rev-vdW-DF2 run on AuAsF4 [Cmmm], at the lattice parameters of AuSbF4 finished: calculated band gap = 0.58 eV
PBE0 run on CuAu-ordered AlGaN2 finished: calculated band gap = 4.63 eV
HSE06@PBE run on Zr3Si3N8 [R3] finished: calculated band gap = 3.87 eV
PBE0 run on GaAlAsBi [I212121], -1% (001) biaxial strain finished: calculated band gap = 1.30 eV
DFT (r2SCAN) run on Sr3ZrTiO7 [I4mm] finished: calculated band gap = 2.29 eV
DFT (r2SCAN) run on CdZnO2 [P3m1], +2% (0001) biaxial strain finished: calculated band gap = 0.44 eV
HSEsol run on InI, nanosheet, biaxial in-plane strain ε = -1.6% finished: calculated band gap = 2.54 eV
HSE06@PBE run on ilmenite-type NaNbO3 finished: calculated band gap = 6.13 eV; vs experimental value: NaNbO3 (Pbcm): band gap = 3.26 eV
hybrid DFT (HSE06) run on ScIn2GaO6 [R3] finished: calculated band gap = 3.76 eV
DFT (LDA) run on Mg2Pb [Fm-3m] finished: calculated band gap = 0.00 eV
MS2 run on MgGeN2 [P3m1], -2.25% (0001) biaxial strain finished: calculated band gap = 0.56 eV; vs experimental value: MgGeN2 (Pna21): band gap = 4.28 eV (film, optical transmittance)
r2SCAN+rVV10 run on AuIn [P4/mmm], Cmmm symmetry prior to relaxation finished: calculated band gap = 0.00 eV; vs experimental value: AuIn (phase not stated): band gap = 0 eV (a metal, no gap)
LAK run on BiFeO3 [Pm-3m] finished: calculated band gap = 0.00 eV
B3LYP run on marcasite-type FeSe2 [Pnnm], +2% biaxial strain in the (010) plane, other dimensions held finished: calculated band gap = 1.91 eV; vs experimental value: unstrained FeSe2 (orthorhombic, Pnnm): band gap = 1.0 eV
GFN1-xTB (tight binding) run on AgCl [Fm-3m], at the lattice parameters of AgBr finished: calculated band gap = 2.02 eV; vs experimental value: unstrained AgCl (Fm-3m): band gap = 3.25 eV
PW91 run on Ni3CdGe4O8 [Pm] (remark: not the ground state) finished: calculated band gap = 0.00 eV
HSEsol run on Ba2HgFeS4 [P4/mmm], -0.5% (110) biaxial strain finished: calculated band gap = 0.00 eV
SCAN run on V2O2Te [I41md], at 10 GPa finished: calculated band gap = 0.00 eV
hybrid DFT (HSE06) run on Mg2AsCl [R3m], +3% biaxial strain in the (0001) plane, other dimensions held finished: calculated band gap = 0.65 eV
PBE+D3(BJ) run on ZrTe2 [P-3m1], +2.25% (0001) biaxial strain, out-of-plane dimension fixed finished: calculated band gap = 0.00 eV
HSE06@PBE run on Mo4Se7S, nanosheet, biaxial in-plane strain ε = -1% finished: calculated band gap = 2.03 eV
DFT-PBE run on Sc2Nb2AuCu [Cm], +1.5% (001) biaxial strain finished: calculated band gap = 0.00 eV
r2SCAN+rVV10 run on GaAlO3 [Cc] finished: calculated band gap = 3.57 eV; vs experimental value: GaAlO3 (alloy, R-3c): band gap = 6.45 eV (film, XPS energy-loss onset)
DFT-PBE run on Ba3Al2HfO8 [Cm] finished: calculated band gap = 2.81 eV
DFT-PBEsol run on CoPdNi2Si8 [Cm], under 3 GPa finished: calculated band gap = 0.00 eV
DFT (r2SCAN) run on Ti3WGe8 [Amm2] finished: calculated band gap = 0.00 eV
DFT (r2SCAN) run on MnPtCoPd [P4mm] (remark: not the ground state) finished: calculated band gap = 0.00 eV
WC run on RuNbO4 [Cmmm], at the lattice parameters of VNbO4 finished: calculated band gap = 0.00 eV
DFT-PBE run on BaNCSCl [P21/m] finished: calculated band gap = 4.14 eV
DFT-PBE run on rutile (TiO2) finished: calculated band gap = 1.89 eV; vs experimental value: band gap = 3.1 eV (rutile, nominal reported gap)
HSE06@PBE run on PbHg4S5 [Imm2], +2% biaxial strain in the (100) plane finished: calculated band gap = 1.28 eV
DFT (LDA) run on NiVS4 [P-6m2] finished: calculated band gap = 0.00 eV